Calculated properties

Q: What does hybrid DFT (HSE06) give for Sb substituting for As in Y2ScAs2 (P4/mbm) (1 in 12) (remark: doubtful: it includes the strain energy of another functional's geometry)?
A: The substitution energy E_sub is 0.93 eV.

Task: estimate the DFT (r2SCAN) result for IrRu(001) surface (Pmma) (9.4 Å film).
Answer: electron work function 5.36 eV

Task: estimate the r²SCAN+SOC result for tin on the aluminum site in AlY2Mg (P4/mmm) (1 in 8).
Answer: DOS within ~0.4 eV of EF 0.628 states/eV per atom

Q: What does DFT (r2SCAN) give for Ga5PAs4 (I-4m2)?
A: The theoretical minimum direct band gap is 1.204 eV.
Experimentally, Ga5PAs4 (alloy, F-43m) has a band gap of 1.62 eV (300 K).

Task: estimate the DFT (r2SCAN) result for Sn2Cu2P3Sb (C2).
Answer: mean atomic volume 22.8 Å3/atom

Q: What does hybrid DFT (HSE06) give for mercury on the aluminum site (site 1 of 4) in Al3Cu (R-3m) (1 in 24)?
A: The DOS within ~0.4 eV of EF is 0.318 states/eV per atom.

Task: estimate the TASK result for potassium on the barium site in IrNbBa2O6 (Fm-3m) (1 in 8) (remark: doubtful).
Answer: net spin magnetization integrated over the cell 0.327 μ_B and highest spin moment of any atom 0.054 μ_B

Task: estimate the MACE-MPA-0 (machine-learned potential) result for Ba4Ir2O9 (P-3m1).
Answer: enthalpy of formation -1.98 eV per atom

Task: estimate the DFT (PBEsol) result for the (100) surface of MgY2Ga2 (P4/mbm) (11.0 Å film).
Answer: electron work function 3.26 eV

Q: What does DFT (PBEsol) give for Al4GaSb5(100) surface (I-4m2) (4.4 Å film)?
A: The CBM depth below vacuum is 3.94 eV.

Q: What does PET-OMat-S (machine-learned potential) give for Pt2Ni3Cu2Al7 (Amm2)?
A: The mean atomic volume is 13.2 Å3/atom.

Q: What does hybrid DFT (HSE06) give for AgCaGe2(010) surface (P2_1/m) (8.5 Å film)?
A: The DOS within ~0.2 eV of EF is 0.387 states/eV per atom.

Q: What does DFT (r2SCAN) give for substitutional gallium in Ru (1 in 36)?
A: The unit-cell edge length a is 2.703 Å, the unit cell dimension c is 4.274 Å, the mean dopant–neighbour distance over the 12 closest atoms is 2.707 Å and the change in average atomic volume is 0.213 %.

Task: estimate the WC result for AgNiLaSi2(100) surface (P4/nmm) (4.2 Å film).
Answer: theoretical band-gap energy 0.00 eV

Q: What does SevenNet-0 (machine-learned potential) give for a neutral barium antisite on the strontium site in AlZnSrBa (R3m) (28-atom cell, from the pure elements)?
A: The defect formation energy is -0.11 eV.

Q: What does DFT (PBEsol) give for CoIr2Ru2(11-20) surface (R3m) (6.7 Å film)?
A: The electron work function is 4.60 eV.

Task: estimate the MACE-MPA-0 (machine-learned potential) result for a neutral cesium monovacancy (7-fold site) in AgCs2Cl (Cmcm) (40-atom cell, from the pure elements).
Answer: defect formation energy 0.86 eV

Task: estimate the SevenNet-l3i5+D3(BJ) (machine-learned potential) result for sulfur on the chlorine site (1-fold site) in Hg2PdRb2Cl8 (C2/m) (1 in 16).
Answer: substitution energy E_sub 1.60 eV

Task: estimate the HISS+SOC result for Hg2CdSeTe2(100) surface (Imm2) (4.5 Å film).
Answer: ionization potential 5.78 eV

Task: estimate the WC result for oxygen on the nitrogen site (site 3 of 4) in Ti5Hf3N8 (R-3m) (12.5% O).
Answer: DOS within ~0.4 eV of EF 0.409 states/eV per atom

Task: estimate the r²SCAN+rVV10 result for the (100) surface of TaRhNiZn (I-4m2) (5.8 Å film).
Answer: specific surface energy 2.77 J/m^2

Task: estimate the hybrid DFT (HSE06) result for CoRh4V4 (I4/mmm).
Answer: theoretical band-gap energy 0.00 eV

Task: estimate the optB88-vdW result for phosphorus on the carbon site (site 1 of 2) in VNb2CN2 (Pm) (1 in 4).
Answer: DOS within ~0.4 eV of EF 0.465 states/eV per atom

Task: estimate the DFT (PBEsol) result for MnKRbF6(110) surface (F-43m) (8.8 Å film).
Answer: highest spin moment of any atom 2.485 μ_B

Task: estimate the DFT (PBEsol) result for NbRbCl6(11-20) surface (R-3) (4.7 Å film).
Answer: CBM depth below vacuum 5.08 eV

Q: What does DFT (r2SCAN) give for AuLiS2(100) surface (C2/m) (10.1 Å film)?
A: The CBM depth below vacuum is 5.41 eV.

Task: estimate the DFT (LDA) result for silicon on the phosphorus site in Ag4CaP2 (Cmmm) (25% Si).
Answer: DOS within ~0.4 eV of EF 0.234 states/eV per atom

Task: estimate the r²SCAN+SOC result for zinc on the gold site (next to 8 Au and 4 Nb) in Au3Nb (P4/mmm) (1 in 24) (remark: doubtful: it includes the strain energy of another functional's geometry).
Answer: substitution energy E_sub -0.07 eV

Q: What does DFT (r2SCAN) give for Ga2Fe3 (R-3m)?
A: The DOS within ~0.2 eV of EF is 0.493 states/eV per atom, the spin polarization near the Fermi level is -31.75 % and the highest spin moment of any atom is 2.421 μ_B.

Q: What does mBEEF give for Cu2PdY3(110) surface (P4/mmm) (9.7 Å film)?
A: The electron work function is 3.26 eV.

Q: What does hybrid DFT (HSE06) give for PdBa2Ge(11-20) surface (R3m) (4.5 Å film)?
A: The DOS within ~0.2 eV of EF is 0.890 states/eV per atom.

Q: What does DFT (PBEsol) give for Cu2EuGe2 (Fmmm)?
A: The theoretical band-gap energy is 0.00 eV.